Calculated properties

We ran AM05 on ZrTiVSi3 [Amm2] and found that its calculated electronic band gap is 0.00 eV. When Pb2ScTaO6 (lead scandium tantalate) [P4/mmm, tetragonal] (at 2 GPa) is calculated with HSE06 hybrid DFT, the calculated electronic band gap is 3.14 eV. As measured, ZrSSe (P-3m1) has a band gap of 1.46 eV (single crystal, n-type, approximate). We ran GW (G0W0 from PBE) on ZrSSe [P3m1, trigonal] (+1.2% uniaxial strain along [11-20]) and found that its calculated electronic band gap is 1.03 eV. We ran HSE06 hybrid DFT on BiScO3 (bismuth scandate) [R3c, rhombohedral] (on the lattice of BiFeO3) and found that its calculated electronic band gap is 4.10 eV. As measured, KBiS2 (R-3m) has a band gap of 1.55 eV (powder, diffuse reflectance). We ran PBEsol0 on KBiS2 [R-3m] and found that its calculated electronic band gap is 2.67 eV. Experiment gives Si3N4 (amorphous) at ambient pressure a band gap of 5.0 eV (approximate value). We ran HSE06@PBE on beta-Si3N4 [P63/m] (at 6 GPa) and found that its calculated electronic band gap is 5.87 eV. When Sn3Si7 [R3m] is calculated with HSE06 hybrid DFT, the calculated electronic band gap is 0.67 eV. When GaAlN2 [P3m1] is calculated with GW (G0W0 from PBE), the calculated electronic band gap is 3.92 eV.